DFT results

Zr3Al3C5 in P63/mmc by DFT-r2SCAN → volume 12.2 Å³ per atom
MgZnO2 in P4/mmm, +0.75% biaxial strain in the (001) plane by DFT (LDA) → volume 9.5 Å³ per atom
TaNbO₅ in I4mm, no. 107, at a pressure of 8 GPa by PET-OMat-S (machine-learned potential) → volume 18.4 Å³ per atom
Sn2GeSiO8 in Pm, +1.5% biaxial strain in the (001) plane by DFT-PBEsol → volume 10.5 Å³ per atom
ThRh₃ in Pm-3m, no. 221 by DFT-r2SCAN → volume 17.3 Å³ per atom [observed: volume 17.82 Å³/atom (diffraction)]
SrCaSb₄O₁₂ in P-31m, no. 162 by MACE-MPA-0 (machine-learned potential) → volume 14.5 Å³ per atom
cristobalite-type BPO₄ in I-4, no. 82 by AM05 → volume 10.9 Å³ per atom [observed: volume 10.38 Å³/atom (diffraction)]
In₂GaAlAs₄ in P3m1, no. 156 by MACE-MPA-0 (machine-learned potential) → volume 26.6 Å³ per atom
hexagonal close-packed Ir by GFN1-xTB (tight binding) → volume 15.4 Å³ per atom [observed: Ir (Fm-3m): volume 14.15 Å³/atom (diffraction)]
211 MAX phase V₂AlC by DFT-r2SCAN → volume 11.8 Å³ per atom
rutile RuO₂ by DFT-PBE → volume 10.7 Å³ per atom [observed: volume 10.45 Å³/atom (diffraction)]
Cs₃Co₂F₉ in P6₃/mmc, no. 194 by PBE+U → volume 19.2 Å³ per atom